SCAN gives CrB-type SiZr (+2.25% [100] uniaxial strain) a density of states within about 0.2 eV of the Fermi energy of 0.259 states/eV per atom and an average Fermi velocity of 4.844 10⁵ m/s.
PBEsol gives the cerium ruthenium aluminum carbide Ce₂Ru₂Al₂C in #12 (-0.5% [100] uniaxial strain) a net spin moment of 0.1 μ_B/atom.
HSE12s gives AsCd₂PRb₂ in #156 a calculated smallest direct gap of 0.330 eV.
r²SCAN predicts that vacancy-ordered double perovskite Rb2PtCl6 in Fm-3m (-0.5% biaxial strain in the (001) plane) has a static εr of 6.
vdW-DF3-opt2 predicts that Br₆SbTlZn in #149 has an electron effective mass m* of 1.06 m_e.
PBEsol predicts that Na2TaBiS6 in R-3 has a density of states within about 0.2 eV of the Fermi energy of 0.602 states/eV per atom.
PET-OMAD-S (machine-learned potential) gives Sn3SiC in Ima2 (remark: without LO-TO splitting) a highest optical phonon frequency at Γ of 856 cm^-1.
v2-sregTM gives C₃H₁₂AlN in #160 (+3.6% biaxial strain parallel to (11-20), zero out-of-plane strain) an electron effective mass m* of 1.73 m_e.
LDA gives SiCl4 in I-43m (at 2 GPa) a mean atomic volume of 25 Å³ per atom.
PBEsol predicts that Co₂GaIr₂MgTi₂ in #115 has a net spin moment of 0.1 μ_B/atom.
PBEsol predicts that RuCo5 in Cmmm has a mean atomic volume of 11 Å³ per atom.
HSE06 gives the Nb-Co compound NbCo₂ in #194 (-1.5% [0001] uniaxial strain) a net spin moment of 1.6 μ_B/atom.
PET-OMAD-S (machine-learned potential) predicts that C₂NNb₃ in #71 has a frequency of the lowest Γ-point optical mode (negative values denote imaginary frequencies) of 54.91 cm^-1.
PBEsol gives the cadmium nitride Cd₃N₂ in #164 a mean atomic volume of 15 Å³ per atom.
HSE06 predicts that CdSe₃Te₂Zn₄ in #8 has an electron effective mass m* of 0.12 m_e.
rVV10 gives CH₃F in #14 (at 2 GPa) (remark: doubtful: the cells may differ in a second way, such as a distortion that only some of them made, so their differences needn't come from the stated change) a mh* (harmonic average over directions) of 2.070 m_e.
r²SCAN predicts that Hf3VFe4 in P4/mmm (remark: doubtful) has a frequency of the lowest Γ-point optical mode (negative values denote imaginary frequencies) of 55.91 cm^-1.
HSE06 gives the Fe-Al-Sn compound Fe₁₄AlSn in #65 (remark: doubtful) a mean atomic volume of 13 Å³ per atom.
TPSSh predicts that MnO₈Sc₂Te in #65 (collinear AFM, moments changing sign from one (010) plane to the next) has an optical absorption threshold at 10 per micron of 3.222 eV, a power reflection coefficient at 589 nm of 16.18 %, a real part of the complex refractive index at 589 nm of 2.346, a k at 589 nm of 0.000, a real part of the complex refractive index at 193 nm of 1.970 and a k at 193 nm of 0.851.
MGGAC predicts that the calcium tin nitride CaSnN₂ in #129 (lattice fixed to that of CaZrN₂) has a median optical transition energy of 6.417 eV.
Experimentally, SZn (P63mc) has a volume of 19.81 Å³/atom (4-layer polytype, diffraction). Stillinger-Weber (force field) gives 4H-SZn in #186 a mean atomic volume of 20 Å³ per atom.
TPSS predicts that ZrS3 in Cmcm (at 3 GPa) has an electron effective mass m* of 0.74 m_e.
r2SCAN+rVV10 gives SiTe in Cmc21 (started as Cmc21) a bulk modulus of 28 GPa.
As measured, HfPd3 (P63/mmc) has a volume of 15.57 Å³/atom (diffraction). r²SCAN gives Ni3Ti-type HfPd₃ a mean atomic volume of 16 Å³ per atom.
HSE06 predicts that the Ca-Zn-Al-Ga compound Ca₂Zn₄AlGa₃ in #21 has a mean atomic volume of 19 Å³ per atom.
When CsGaSe3 (P21/c) is measured, the optical gap is 2.17 eV (at an unstated temperature, by diffuse reflectance, on a powder). DD-r2SCANH predicts that the cesium gallium selenide CsGaSe₃ in #9 has a calculated smallest direct gap of 3.634 eV.
MVS gives the Os-Rh-Pt-Ni compound OsRhPtNi in #47 (+3.6% biaxial strain parallel to (010), zero out-of-plane strain) a density of states within about 0.2 eV of the Fermi energy of 1.569 states/eV per atom and an average Fermi velocity of 2.858 10⁵ m/s.
MS0 gives cubic NbO₆Pb₂Sc in #225 an electron effective mass m* of 0.28 m_e.
PBEsol gives the copper vanadium silicide CuV₂Si₂ in #127 a power reflection coefficient at 589 nm of 49.48 %, a real part of the complex refractive index at 589 nm of 2.951, a real part of the complex refractive index at 193 nm of 2.524 and a k at 193 nm of 2.554.
Measurements on Bi2GeO5 (orthorhombic, Cmc21) find an optical gap of 3.35 eV (powder, nanostructure, from absorption edge near 370 nm, nanosheet microflowers, UV-vis diffuse reflectance). HSE06 gives Bi2GeO5 in Cmc21 (-3% biaxial strain in the (001) plane) a calculated energy band gap of 3.5 eV.
In experiments on In3S4 (Fd-3m), the volume is 22.02 Å³/atom (diffraction). r²SCAN gives the indium sulfide In₃S₄ in #65 a mean atomic volume of 23 Å³ per atom.
r²SCAN predicts that Mg2Ag3PdAl4 in P1 (+2.4% uniaxial strain along [100]) has a d_max from Pd to its first coordination shell of 3.085 Å and a mean transverse strain ε_trans of -0.800 %.